vacancy-ordered double perovskite Cs2PtBr6: theory against experiment

Band gap. Calculations give 1.46 eV with r2SCAN+rVV10, 1.53 eV with rSCAN, 2.52 eV with GLLB-SC, 2.26 eV with HSE06, 1.18 eV with LDA, 3.16 eV with RS-DDH, 2.01 eV with mBEEF, 3.06 eV with PBE0@PBE, 1.25 eV with PBEsol, 3.10 eV with PBE0, 1.42 eV with PBE, 1.58 eV with r2SCAN, 2.28 eV with mTASK and 1.00 eV with optB88-vdW. Experiment gives 1.88 eV (optical gap, powder).

Lattice constant a. Calculations give 10.62 Å with PBEsol and 10.8 Å with r2SCAN. Measurements give 10.65 Å (K2PtCl6 type), 10.63 Å (K2PtCl6 type, cubic, X-ray powder diffraction) and 10.67 Å (K2PtCl6 type).